{"formula": "monoclinic AsBiSb2Sc4", "sg": "P2/m", "case": "-1.2% isotropic strain within the (001) plane", "xc": "DFT (PBEsol)", "average volume per atom [Å^3/atom]": 23}
{"formula": "Hg5Se4Te", "sg": "R3m", "xc": "Stillinger-Weber (force field)", "average volume per atom [Å^3/atom]": 29}
{"formula": "rhombohedral AlInS3", "sg": "R3m", "xc": "DFT-LDA", "average volume per atom [Å^3/atom]": 21}
{"formula": "tetragonal CGe2Si5", "sg": "I-42m", "xc": "PET-OMat-S+D3(BJ) (machine-learned potential)", "average volume per atom [Å^3/atom]": 17}
{"formula": "hexagonal Cu2Ga3La", "sg": "P6/mmm", "case": "-0.8% isotropic strain within the (10-10) plane", "xc": "hybrid DFT (HSE06)", "average volume per atom [Å^3/atom]": 17}
{"formula": "monoclinic AlBiBrS4Sb", "sg": "Cm", "xc": "rVV10", "average volume per atom [Å^3/atom]": 24}
{"formula": "monoclinic HfO8Sn3", "sg": "P2/m", "xc": "GAM", "average volume per atom [Å^3/atom]": 13}
{"formula": "corundum-type V2O3", "sg": "R-3c", "case": "+0.8% uniaxial strain along [0001]", "xc": "DFT (PBEsol)", "remark": "doubtful", "average volume per atom [Å^3/atom]": 9, "lab value": "unstrained V2O3 (R-3c): volume 9.88 Å³/atom (diffraction)"}
{"formula": "hexagonal Br2FLa", "sg": "P63/mmc", "xc": "PET-MAD-S 1.6+D3(BJ) (machine-learned potential)", "average volume per atom [Å^3/atom]": 27}
{"formula": "tetragonal CN2Nb2Ti", "sg": "I4/mmm", "xc": "r²SCAN+D3(BJ)+SOC", "average volume per atom [Å^3/atom]": 10}
{"formula": "hexagonal AuGeY", "sg": "P63mc", "xc": "MACE-MPA-0 (machine-learned potential)", "average volume per atom [Å^3/atom]": 21, "lab value": "volume 20.52 Å³/atom (diffraction)"}
{"formula": "cubic FeIr7", "sg": "Fm-3m", "case": "under 5 GPa", "xc": "DFT (r2SCAN)", "remark": "not the ground state", "average volume per atom [Å^3/atom]": 14}
{"formula": "MgCuIn", "sg": "F-43m", "xc": "hybrid DFT (HSE06)", "average volume per atom [Å^3/atom]": 20}
{"formula": "MgAg2Al2", "sg": "C2/m", "case": "at 4.5 GPa", "xc": "hybrid DFT (HSE06)", "average volume per atom [Å^3/atom]": 17}
{"formula": "monoclinic CaSb2 (calcium diantimonide)", "sg": "P21/m", "xc": "vdW-DF-cx", "average volume per atom [Å^3/atom]": 28}
{"formula": "trigonal K6O2Se", "sg": "P-31m", "xc": "SevenNet-l3i5 (machine-learned potential)", "average volume per atom [Å^3/atom]": 32}
{"formula": "MgScCu4", "sg": "F-43m", "case": "-1% uniaxial strain along [111]", "xc": "DFT-LDA", "average volume per atom [Å^3/atom]": 14}
{"formula": "tetragonal ordered KLiSe0.5Te0.5", "sg": "P4mm", "xc": "AM05", "average volume per atom [Å^3/atom]": 27}
{"formula": "rhombohedral ordered CaSe0.5Te0.5", "sg": "R-3m", "xc": "rSCAN", "average volume per atom [Å^3/atom]": 29}
{"formula": "Sr2SeH2", "sg": "I4/mmm", "xc": "MACE-MPA-0 (machine-learned potential)", "average volume per atom [Å^3/atom]": 20}
{"formula": "tetragonal AgAl5Ga", "sg": "P4/mmm", "xc": "LAK", "average volume per atom [Å^3/atom]": 18}
{"formula": "AgAuSn", "sg": "F-43m", "xc": "r²SCAN-L", "average volume per atom [Å^3/atom]": 23}
{"formula": "cubic ferrosoferric oxide", "case": "+3% uniaxial strain parallel to [001]", "xc": "hybrid DFT (HSE06)", "average volume per atom [Å^3/atom]": 11, "lab value": "unstrained Fe3O4 (Fd-3m): volume 10.57 Å³/atom (293 K, diffraction)"}
{"formula": "hexagonal Cu3Ta", "sg": "P-6m2", "xc": "DFT (r2SCAN)", "average volume per atom [Å^3/atom]": 14}